crystal & space group & system & theory & remark & result & experiment \\
\hline
orthorhombic ZnAl3 & Cmmm, orthorhombic & - & r²SCAN & - & average volume per atom 15.6 Å^3/atom & - \\
trigonal Ti3PtSe8 & P-3m1, trigonal & - & HSE06+D3(BJ) & - & theoretical VBM–CBM gap 0.00 eV & - \\
trigonal ordered TiTa0.5Nb1.5 & P3m1, trigonal & on the lattice of Ti2TaW3 & r²SCAN & - & ρλ figure of merit for c-axis transport 5.402 10⁻¹⁶ Ω m² & - \\
monoclinic Pd4AuSn & C2/m, monoclinic & -1.5% uniaxial strain along [001] & GGA-PBEsol & without LO-TO splitting & highest optical phonon frequency at Γ 206 cm⁻¹ & - \\
trigonal LaHfSbO6 & P312, trigonal & - & GGA-PBEsol & - & average volume per atom 14.3 Å^3/atom & - \\
rhombohedral Fr4ZnP2 & R-3m, rhombohedral & - & HSE & - & average volume per atom 45.7 Å^3/atom & - \\
tetragonal ordered InP0.4As0.6 & I-4m2, tetragonal & - & r²SCAN & - & theoretical minimum direct energy gap 0.430 eV & InP0.4As0.6 (alloy, F-43m): band gap = 0.79 eV (film, 77 K, photoluminescence) \\
β-WP2 & - & +2.25% shear strain between [010] and [100] & GGA-PBEsol & - & electron-phonon coupling constant λ 0.202; electronic mean free path ℓ at 300 K 15.77 nm & - \\
tetragonal Hf5Cd & P4/mmm, tetragonal & - & TM & - & density of states within about 0.2 eV of the Fermi energy 1.126 states/eV per atom & - \\
monoclinic Na4Ni3Pd3 & Cm, monoclinic & - & PBEsol+SOC & - & density of states within about 0.4 eV of the Fermi energy 1.106 states/eV per atom; largest atomic spin magnetic moment 0.525 μB; magnitude of the largest atomic orbital magnetic moment 0.064 μB & - \\
tetragonal CrNi2Pd & P4/mmm, tetragonal & - & MACE-MPA-0 (machine-learned potential) & - & enthalpy of formation 0.02 eV per atom & - \\
monoclinic GaBi3SeTe5 & Pm, monoclinic & - & r²SCAN+rVV10 & - & average volume per atom 32.5 Å^3/atom & - \\